Pd6PH2 (P4/mmm, No. 123); r2SCAN; magnetic moment per atom: 0.00 μB/atom
BaSbTe3 (P21/c, No. 14); r2SCAN; magnetic moment per atom: 0.00 μB/atom
spinel ZnSc2S4, temperature: 300; HSE06; lattice thermal cond. κ_latt ∥ c (T = 300 K, HSE06, Boltzmann eq.): 9.04 W m⁻¹ K⁻¹
CuAlTeSe (Cc, No. 9); DD-r²SCANH with spin-orbit coupling; minimum direct energy gap less the fundamental gap with the dielectric-dependent hybrid DD-r²SCANH: 0.00 eV
PtHfO4 (Pmn21, No. 31); r2SCAN; r2SCAN-BTE phonon thermal conductivity at 300 K, maximised over all directions: 39.30 W m⁻¹ K⁻¹; r2SCAN lattice thermal conductivity to linear CTE ratio κ_L/α at 300 K: 7.31 MW/m
potassium hydride (P63/mmc, No. 194); r2SCAN; average volume per atom: 22.6 Å³/atom [experimental value: KH (Fm-3m): volume = 23.15 Å³/atom (diffraction)]
CdAs2 (I4122); r2SCAN; ΔE_f: -0.15 eV/atom [experimental value: formation enthalpy = -18 kJ/mol]
Sr2ZrNbO6 (P21/c); r2SCAN; majority-minus-minority spin polarisation of the current: 0.00 %; lowest intraband plasma frequency over all polarization directions: 1.97 eV; maximum directional plasma frequency ω_p,max: 2.71 eV; product of bulk resistivity and electron mean free path: 30.2 10⁻¹⁶ Ω m²; resistivity–mean free path product along the most favorable axis: 24.9 10⁻¹⁶ Ω m²; highest ρλ among the transport axes: 43.3 10⁻¹⁶ Ω m²
GeSiTe3 (P-31m, No. 162); r²SCAN+D4; average volume per atom: 29.3 Å³/atom
BeGe2Si3As2 (P-4m2, No. 115); HSE06; calculated smallest valence-to-conduction band separation at the same k-point: 1.26 eV
Pd7Se2 (P21/c, No. 14); r2SCAN; calculated density: 10.54 g cm⁻³; energy relative to competing phases: 17 meV per atom; cohesive energy: 3.92 eV/atom; N(E_F): 0.47 per eV per atom
Na3LaN (P4/mmm, No. 123); r2SCAN; magnetic moment per atom: 0.00 μB/atom
Ca2TiSnSi2O10 (P-1, No. 2); HSE06; calculated E_gap: 5.11 eV
W5Al3 (P4/mmm), (001) surface; r2SCAN; E_surf: 2.52 J/m2
Sc2Ti5Ge2N10 (P2/m, No. 10); r²SCAN+rVV10; modulus of elasticity in shear: 117 GPa; elastic modulus (E): 285 GPa
LaYSn2O7 (Imma); HSE06; calculated E_gap: 4.46 eV
Sc2ZnC2 (I4/mmm, No. 139); HSE06; calculated E_gap: 0.00 eV
Rh2Ir (I41/amd, No. 141); r²SCAN, for the best-conducting or the mean polarisation; energy of the lowest-lying plasmon mode for the most conducting or the mean polarization: 9.23 eV
La4Ir6O19 (I23, No. 197), wavelength: 633, thickness: 10; PBEsol; lowest plasma energy ħω_p over all polarisations: 1.50 eV; second-highest principal plasma energy divided by the highest: 0.96; reflectivity at 633 nm: 14 %; LSPR quality factor −ε′/ε″ (λ = 633 nm): 0.00; color coordinate L*: 51; a* (+ red, − green): -4
CeCuS2 (P21/c); r2SCAN (remark: the magnetic order is undecided); maximum on-site magnetic moment: 0.99 Bohr magnetons; J_s: 0.14 T; energy by which FM order is favored over the best competing order: 1 meV per magnetic atom
Zn4MnO5 (I-4m2), temperature: 300; r²SCAN+U; four-phonon contribution to the total scattering rate of heat-carrying phonons at 300 K (BTE, r2SCAN+U): 18.3 %; Λ_50 (r2SCAN+U phonon BTE, 300 K): 92.9 nm; relative increase in r²SCAN+U κ_ph at T = 300 K with isotope scattering switched off: 6.4 %
La3Cu3Bi4 (I-43d), temperature: 300; derived from AMSET without the carriers' screening of phonons (r²SCAN's bands fitted to HSE06's, with spin-orbit coupling), and from the phonons' Boltzmann equation (r²SCAN); dimensionless figure of merit at 900 K, optimized over hole concentration, with the phonon thermal conductivity scaled from 300 K: 1.74
AuSbTe3 (R3m, No. 160); r²SCAN+D4; modulus of elasticity in shear: 20 GPa; elastic modulus (E): 55 GPa
Zn3Si2O7 (P21, No. 4); r2SCAN; magnetic moment per atom: 0.00 μB/atom